| crystal | space group | system | measured | theory | remark | result |
|---|---|---|---|---|---|---|
| half-Heusler MgCuBi | F-43m | - | - | DFT (r2SCAN) | - | formation energy -0.15 eV/atom |
| YN₃O₉ | R3 | - | - | DFT (r2SCAN) | - | net magnetic moment 0.00 μB/atom |
| Nb6Sn5 | Immm | - | - | DFT (r2SCAN) | - | volume 20.1 Å³/atom |
| Bi₂Ba₂O₅ | P2₁/c | - | - | hybrid DFT (HSE06) | - | theoretical band gap 2.93 eV |
| In₃ScS₆ | R3 | - | - | DFT (r2SCAN) | - | shear modulus 30 GPa; Young's modulus 80 GPa |
| Mn₅Ba₅O₁₄ | Ama2 | - | - | hybrid DFT (HSE06) | - | theoretical band gap 2.94 eV |
| RbGe₃As₃ | Pnma | - | - | DFT (r2SCAN) | - | shear modulus 12 GPa; Young's modulus 28 GPa |
| B₆As | R3̄m | - | - | DFT (r2SCAN) | - | volume 9.2 Å³/atom |
| HfWO4 | P2/c | - | - | hybrid DFT (HSE06) | - | theoretical least direct gap 1.53 eV |
| Ga₄Ti₂Zr | I4/mmm | - | - | DFT (r2SCAN) | - | formation energy -0.58 eV/atom |
| SnAu₂MgS₄ | P4̄2m | (112)-oriented surface | - | DFT (r2SCAN) | - | surface energy 0.15 J/m2 |
| V₂MgO₅ | Cmcm | bands: r2scan, kelvin: 600 | - | r²SCAN+DMFT on the frontier bands at 600 K, paramagnetic | - | paramagnet's gap by DMFT on the frontier bands 3.5 eV; paramagnet's lasting local moment along one axis by DMFT on the frontier bands 1 μB |
| rock-salt BaSe | Fm-3m | - | density = 4.937 g/cm³ | derived from the RPA on the volume (on r²SCAN's orbitals) | - | density by the RPA 4.987 g/cm³ |
| YSb₃S₆ | P2₁/m | (201)-oriented surface | - | r²SCAN+rVV10 | perhaps lowered by a distortion | surface energy 0.33 J/m2 |
| In₄CdSb₄S | R3m | (112̄3)-oriented surface | - | DFT (r2SCAN) | - | surface energy 0.49 J/m2 |
| La5AgS8 | I-4 | (100) surface | - | DFT (r2SCAN) | - | surface energy 0.81 J/m2 |
| AlMnGe | Fdd2 | - | AlMnGe (Cu2Sb type, P4/nmm): ordered moment = 1.7 μB (for Mn, M(I) site); AlMnGe (P4/nmm): saturation magnetisation = 0.36 T | DFT (r2SCAN) | - | largest atomic moment 2.56 μB; magnetisation 0.00 T; size of the spin polarisation at Fermi level 0.00 %; lead of parallel spins over the best other order -101 meV per magnetic atom |
| Ti₂C | R3̄m | - | - | DFT (r2SCAN) | - | net magnetic moment 0.00 μB/atom |
| ScCuBa₂O₄ | P4/mmm | - | - | AFQMC on cohesion (with the RPA's size correction) | - | cohesive energy by AFQMC 5.558 eV per atom; share of the cohesive energy that comes from correlation 37 % |
| Fe₂Gd₂I | P6₃/mmc | - | - | DFT (r2SCAN) | the magnetic order is undecided | net magnetic moment 2.30 μB/atom |
| Sr2NiWO6 | P21/c | - | Sr2NiWO6 (I4/m): band gap = 3.17 eV (powder, diffuse reflectance) | hybrid DFT (HSE06) | - | theoretical least direct gap 4.38 eV |
| InReZr₂ | Fm3̄m | - | - | DFT (r2SCAN) | - | mass that the first step takes up as H2 0.04 % |
| double perovskite OsSm₂LiO₆ | - | - | - | DFT (r2SCAN) | - | density 8.31 g/cm³; energy above competing phases -26 meV/atom |
| AlYTeO₆ | P3̄1c | - | - | DFT (r2SCAN) | - | volume 11.9 Å³/atom |